We ran EAM (force field) on Mo2PtAg (Pmm2) and found that its bulk modulus is 139 GPa.
We ran GGA-PBEsol on TlGaSb2 (P4/mmm) and found that its bulk modulus is 50 GPa.
We ran GGA-PBE on cubic PdSe<sub>2</sub> and found that its bulk modulus is 84 GPa.
We ran PET-OMat-S (machine-learned potential) on beta-Mg<sub>3</sub>As<sub>2</sub> (P-3m1, trigonal) and found that its bulk modulus is 53 GPa.
When marcasite-type RuAs<sub>2</sub> is calculated with DFT-LDA, the bulk modulus is 174 GPa.
We ran PET-OMat-S (machine-learned potential) on NaCrNbS<sub>4</sub> (P2/m, monoclinic) and found that its bulk modulus is 41 GPa.
When Cu3Au-type HfIr<sub>3</sub> is calculated with GGA-PBE, the bulk modulus is 282 GPa. Measurements on HfIr3 (Pm-3m) find a bulk modulus of 297.9 GPa (sound velocity).
We ran GGA-PBE on B20 RuSi and found that its bulk modulus is 208 GPa.
When MoSiC2 (P3m1) is calculated with PET-MAD-S 1.6 (machine-learned potential), the bulk modulus is 213 GPa.
We ran MACE-MPA-0 (machine-learned potential) on tetragonal RbLi₂CuO₂ (rubidium lithium copper oxide) (I4mm, No. 107) (remark: doubtful: it relaxed to a cell whose proportions differ from the given one's by over 8%) and found that its bulk modulus is 52 GPa.
We ran MACE-MPA-0 (machine-learned potential) on MgCaO<sub>2</sub> (Pmn2<sub>1</sub>, orthorhombic) and found that its bulk modulus is 83 GPa.
We ran GGA-PBE on Zn<sub>4</sub>SnSiO<sub>8</sub> (F-43m, cubic) and found that its bulk modulus is 157 GPa.
When TiSSe (C2/m) is calculated with PBE+D3(BJ), the bulk modulus is 43 GPa.
We ran GGA-PBE on Ag and found that its bulk modulus is 91 GPa. When it is measured, the bulk modulus is 101 GPa (fcc, 298 K).
When FeGeSi (Fmmm, orthorhombic) is calculated with MACE-MPA-0 (machine-learned potential), the bulk modulus is 107 GPa.
When ordered ZrS<sub>0.5</sub>Se<sub>1.5</sub> (P3m1, trigonal) is calculated with MACE-MPA-0+D3(BJ) (machine-learned potential), the bulk modulus is 34 GPa.
When RbMgF3 (Pm-3m) (on the lattice of KMgF3) is calculated with DFT-LDA, the bulk modulus is 115 GPa.
When hexagonal TaB<sub>2</sub> (fixed MoB<sub>2</sub> cell) is calculated with r2SCAN meta-GGA, the bulk modulus is 371 GPa. As measured, TaB2 (AlB2-type hexagonal, P6/mmm) has a bulk modulus of 336.3 GPa (powder, equation of state from high-pressure X-ray diffraction).
We ran PET-OMat-S (machine-learned potential) on Ce2Co2AlAs (P4mm) and found that its bulk modulus is 58 GPa.
We ran GGA-PBEsol on Li2MgSn (P63/mmc) and found that its bulk modulus is 32 GPa.
We ran PET-OMat-S (machine-learned potential) on hcp Li (P6<sub>3</sub>/mmc, hexagonal) and found that its bulk modulus is 13 GPa. In experiments on Li (Im-3m), the bulk modulus is 11.6 GPa (300 K).
We ran PET-OMat-S (machine-learned potential) on Ni<sub>3</sub>Zn<sub>3</sub>GaPb (Amm2, orthorhombic) and found that its bulk modulus is 89 GPa.
We ran MACE-MPA-0 (machine-learned potential) on Zn2PbGeO6 (R3) and found that its bulk modulus is 164 GPa.
When ordered Ba<sub>0.25</sub>Ca<sub>0.75</sub> (Fm-3m, cubic) (fixed BaSr<sub>3</sub> cell) is calculated with GGA-PBE, the bulk modulus is 13 GPa.
When Sn3Se2Te (P-3m1) is calculated with GGA-PBE, the bulk modulus is 47 GPa.
When TaNbN2 (P3m1) is calculated with PET-MAD-S 1.6 (machine-learned potential), the bulk modulus is 239 GPa.
When BAlAsSb (Pmm2, orthorhombic) is calculated with GGA-PBEsol, the bulk modulus is 81 GPa.
We ran r2SCAN meta-GGA on wurtzite BN and found that its bulk modulus is 391 GPa. As measured, BN (P63mc) has a bulk modulus of 375 GPa (wurtzite).
We ran SevenNet-l3i5 (machine-learned potential) on HfV<sub>3</sub>N<sub>4</sub> (P4/mmm, tetragonal) and found that its bulk modulus is 377 GPa.
When BaAlBO<sub>3</sub>F<sub>2</sub> (P-62c, hexagonal) is calculated with SevenNet-0 (machine-learned potential), the bulk modulus is 67 GPa.
We ran PET-OMat-S (machine-learned potential) on wurtzite GaAs (P6<sub>3</sub>mc, hexagonal) and found that its bulk modulus is 58 GPa. In experiments on GaAs (phase not stated), the bulk modulus is 75.5 GPa (298 K, cubic, from single-crystal elastic constants).
When ZrGeO4 (I-4m2) is calculated with PBEsol+D3(BJ)-ATM, the bulk modulus is 185 GPa. When ZrGeO4 (I41/a) is measured, the bulk modulus is 238 GPa.